First-principles data

| Formula | Space group | Case | Functional | Remark | Result | experiment |
|---|---|---|---|---|---|---|
| MnFePdNi₅ | Amm2 | -2.4% [010] uniaxial strain | PBE | - | magnetic moment per atom 1.22 μB/atom | - |
| lutetium chromite (LuCrO₃) | Pnma | - | RPBE+U | not the ground state | maximum local spin moment 2.885 Bohr magnetons | ordered moment 2.51 μB (for Cr, 4.2 K) |
| molybdenum ditelluride (MoTe₂) | - | 2D sheet, strained +1% along both in-plane axes | LDA | - | computed lowest direct bandgap 1.147 eV | - |
| CSiO₄ | P2₁ | - | SCAN | doubtful: it includes the strain energy of another functional's geometry | formation energy per atom -1.97 eV/atom | - |
| trechmannite (AgAsS₂) | - | biaxial ε_∥ = -2%, (0001) plane | PET-MAD-S 1.6 (machine-learned potential) | - | atomic volume 22.3 A^3/atom | unstrained AgAsS2 (R-3): volume 21.44 Å³/atom (diffraction) |
| Ti₂TaVGe₂Si₆ | C2 | -1% [010] uniaxial strain | PBEsol | - | distance from Si to its farthest first-shell neighbor 3.261 Å; average transverse strain 0.099 % | - |
| Sr2RuNbO6 | P4/mmm | -1.6% biaxial strain in the (110) plane | PBE | - | lattice parameter a 4.027 Å; unit-cell parameter c 7.846 Å; D_calc 6.073 g/cc; ⟨d_NN⟩ 2.123 Å; shortest Nb–neighbor distance in the first coordination shell 1.930 Å; distance from Nb to its farthest first-shell neighbor 2.014 Å | - |
| La₂ZnMo₃O₁₀ | I-4m2 | - | PBE | - | D_calc 6.264 g/cc; ⟨d_NN⟩ 2.043 Å; lattice parameter a 3.974 Å; unit-cell parameter c 26.55 Å; mean first-shell distance at the Mo site 1.984 Å | - |
| Cd2PI | P3m1 | -2.4% biaxial strain in the (0001) plane, other dimensions held | rev-vdW-DF2 | - | ⟨d_NN⟩ 2.594 Å; shortest P–neighbor distance in the first coordination shell 2.454 Å; distance from P to its farthest first-shell neighbor 2.484 Å | - |
| ordered W₀.₅Mo₀.₅N | Imm2 | biaxial ε_∥ = -1.6%, (010) plane | r2SCAN | - | distance from Mo to its farthest first-shell neighbor 2.186 Å; ε_zz (z normal to the (010) plane) 1.073 % | - |
| Sr₄Cd₄Pb₃Te₃ | Cm | biaxial ε_∥ = -3%, (001) plane | PET-OMAD-S (machine-learned potential) | - | E(ε) − E(0) 7.631 meV atom⁻¹; ⟨σ_∥⟩ (tension positive) -1.349 GPa | - |
| NbNF | Cmmm | - | HSE06 | - | computed energy band gap 0.00 eV | - |